Calculated properties

MgSc2S4 in Fd-3m, #227, +3% uniaxial strain along [001], other dimensions held
functional: GLLB-SC
calculated band gap: 3.37 eV
experiment: unstrained MgSc2S4 (Fd-3m): band gap 3.0 eV (powder, 300 K, optical)

Ca2GeS4 in P21/m, #11
functional: HSE06
shortest distance from Ca to its first shell of neighbours: 2.827 Å
longest distance from Ca to its first shell of neighbours: 2.985 Å